First-principles data

ErBr3 in P-31m by r²SCAN+rVV10 => density 5.05 g/cm³, energy above competing phases -266 meV/atom [experiment: ErBr3 (FeCl3 type, R-3): density 4.93 g/cm³]
AgLaO3 in Pbcm, #57 by PBE => density 6.38 g/cm³, energy above competing phases -22 meV/atom, cohesive energy 5.04 eV/atom
beta-Mn2V2O7 in C2/m, #12 by PBE => largest atomic moment 3.81 μB, magnetisation 0.00 T, lead of parallel spins over the best other order -19 meV per magnetic atom [experiment: Mn2V2O7 (alpha, triclinic, P-1): ordered moment 5.19 μB (single crystal, for Mn, 4 K, single-crystal neutron diffraction refinement)]
Li3Mg2Ru10Si5 in I4/mmm, #139 by r2SCAN => density 8.14 g/cm³, cohesive energy 5.06 eV/atom, states at Fermi level 0.86 per eV per atom
ordered Mg0.25Zn0.75Se in P-43m, #215 by HSE06 => magnetic moment 0.0 μB/atom
RhI2Br in C2/m, #12 by r²SCAN+rVV10 => formation energy -0.4 eV/atom
(H3O)UO2(PO4) in P21 by r²SCAN+rVV10 => theoretical band gap 2.8 eV
MgAu2S2 in I-42d, #122 by r2SCAN => formation energy -0.6 eV/atom
Cu3I2Cl in Cmc21, #36 by HSE06+D3 => volume 24 Å³/atom
TlTaO3 in P4mm, #99 by r2SCAN => bulk modulus 67 GPa
CsAl2F7 in Cmcm, #63 by r²SCAN+rVV10 => bulk modulus 51 GPa
Cs2MgH4 in Pnma, #62 by r2SCAN => magnetic moment 0.0 μB/atom